Computed values

| Compound | Symmetry | System | Method | Volume per atom [Å^3/atom] | observed |
|---|---|---|---|---|---|
| HfWS₃Se | P3m1 | - | PBE+D3(BJ) | 19.9 | - |
| β-SnF₂ | P2₁2₁2₁ | - | PBE | 19.4 | volume 18.11 Å³/atom (diffraction) |
| KSc₃VP₄ | P4̄3m | (001)-plane biaxial strain: +1.2% | PET-OMat-S (machine-learned potential) | 27.8 | - |
| PbSi | Fm-3m | - | PBE | 25.2 | - |
| TaW2CN2 | P3m1 | at 2 GPa | r2SCAN | 12.4 | - |
| HfZr2NbO8 | Pmm2 | +1.2% biaxial strain in the (001) plane | PBE | 11.5 | - |
| Co₂Ni₃Si₁₀ | R3̄m | - | PBEsol | 12.7 | - |
| Mn₂AuGa | P4/mmm | - | PBE | 15.3 | - |
| WAg | Cmmm | - | PBE | 16.8 | - |
| Cu₄PtNi₂Al | R3̄m | at 3 GPa | EAM (force field) | 12.0 | - |
| AgGaSeTe | Cm | -0.8% axial strain in the [001] direction | r2SCAN | 23.3 | - |
| ordered Zr₀.₅Ti₀.₅O₂ | P2₁/m | - | MACE-MPA-0 (machine-learned potential) | 12.2 | - |
| SiGe₅ | P3m1 | - | MACE-MPA-0 (machine-learned potential) | 22.8 | - |
| Cs2RuCl6 | Fm-3m | -0.75% uniaxial strain along [001] | PBEsol | 28.5 | - |
| InB4N5 | R3m | - | optB88-vdW | 7.8 | - |
| TiSi | Cmmm | -2% uniaxial strain along [001] | PBEsol | 14.1 | - |
| ordered Ga₀.₅Al₀.₅P | Pmn2₁ | - | PBE | 20.9 | - |
| TaSbS₅ | Cmcm | - | PBE | 35.4 | - |
| Sn₂CGe | P4̄m2 | - | LAK | 22.8 | - |
| AuBi₈Sb | C222 | - | PBEsol | 31.2 | - |
| Mg₃P₂ | Pn3̄m | - | PBE+rVV10L | 21.7 | volume 20.75 Å³/atom (diffraction) |
| Ga2PCl | R-3m | - | PBEsol | 19.4 | - |
| SrHfP2 | R-3m | - | SevenNet-l3i5 (machine-learned potential) | 22.9 | - |
| Bi₃V₃N₈ | Pm | -1.2% axial strain in the [100] direction | SevenNet-0 (machine-learned potential) | 17.0 | - |
| Sn₂TaGeO₈ | Pmm2 | - | SevenNet-l3i5 (machine-learned potential) | 11.7 | - |
| Tm₂CrPtGe₂ | Pmmn | - | PBE | 19.2 | - |
| ordered Ge₀.₈₇₅Si₀.₁₂₅ | Cmm2 | (001)-plane biaxial strain: -1% | Tersoff (force field) | 21.9 | - |
| CoB | Pnma | -1.5% biaxial strain in the (001) plane | PBEsol | 7.4 | unstrained CoB (Pnma): volume 7.86 Å³/atom (diffraction) |
| Ir3Ni3GeSi2 | P-6 | -1.5% biaxial strain in the (0001) plane | PET-OMat-S (machine-learned potential) | 12.6 | - |
| hexagonal ZnSe | - | - | PBE+D3(BJ) | 22.6 | volume 22.39 Å³/atom (diffraction) |
| NaGdGa₆ | P4/mmm | - | CHGNet 0.3.0 (machine-learned potential) | 19.7 | - |
| HfZr₂TiO₈ | Amm2 | - | MACE-MPA-0 (machine-learned potential) | 11.3 | - |